Computed values

When MoF5 (C2/m) is calculated with RPBE (remark: it relaxed far from the starting structure), the magnetization M is 0.00 μ_B/atom. When Na7Co2O6 (C2/c) is calculated with r2SCAN+D3, the unit cell dimension a is 14.425 Å, the b-axis lattice constant is 5.669 Å, the lattice parameter c is 10.450 Å and the angle between the a and c axes is 105.61 °. We ran SCAN on orthorhombic SrPbO3 (Pnma) and found that its unit cell dimension a is 6.020 Å, its b-axis lattice constant is 8.339 Å and its lattice parameter c is 5.863 Å. Experiment gives it a = 5.964, b = 8.32, c = 5.86 Å (diffraction, on the paper's own axes). When AgVO2(IO3)2 (Pccn, No. 56) is calculated with RPBE (remark: it relaxed far from the starting structure), the calculated smallest direct band-gap energy E_g,dir is 1.35 eV.